crystal; symmetry; case; functional; average volume per atom [Å³ per atom]; experimental value
UFe3B2; P6/mmm; +4.5% biaxial strain in the (0001) plane; PBEsol+SOC; 11; unstrained UFe3B2 (P6/mmm): volume = 11.04 Å³/atom (diffraction)
InBAsSb; P4/mmm; -; HSE12; 20; -
Zn2Ge2As3P; C2; -; r2SCAN; 22; -
Zn3Ge; P63/mmc; -; r2SCAN; 16; -